First-principles data

## NbAs (space group P-6m2)
DFT-PBE results
remark: without LO-TO splitting
highest zone-center phonon frequency: 258 cm-1
experiment: NbAs (body-centred tetragonal, non-centrosymmetric (C4v), I41md): highest zone-centre phonon = 275 cm⁻¹ (single crystal, 300 K, Raman spectroscopy)

## tetragonal AlCoNbNi (space group P4mm)
DFT-PBE results
remark: without LO-TO splitting
highest zone-center phonon frequency: 327 cm-1

## trigonal Cd4Se3Te (space group P3m1), uniaxial strain ∥ [0001]: +3%, transverse dimensions constant
PET-OMat-S+D3(BJ) (machine-learned potential) results
remark: without LO-TO splitting
highest zone-center phonon frequency: 185 cm-1

## orthorhombic S8Ti3Zr (space group C222)
SevenNet-l3i5 (machine-learned potential) results
remark: without LO-TO splitting
highest zone-center phonon frequency: 419 cm-1

## trigonal Al2AsInP2 (space group P3m1)
PET-OMat-S (machine-learned potential) results
remark: without LO-TO splitting
highest zone-center phonon frequency: 425 cm-1

## InBP2 (space group P-4m2)
PET-OMat-S (machine-learned potential) results
remark: without LO-TO splitting
highest zone-center phonon frequency: 619 cm-1

## orthorhombic CuOSZn (space group Pmmm)
MACE-MPA-0 (machine-learned potential) results
remark: without LO-TO splitting
highest zone-center phonon frequency: 731 cm-1

## monoclinic AsGa3PSb (space group Cm)
PET-OMat-S (machine-learned potential) results
remark: without LO-TO splitting
highest zone-center phonon frequency: 333 cm-1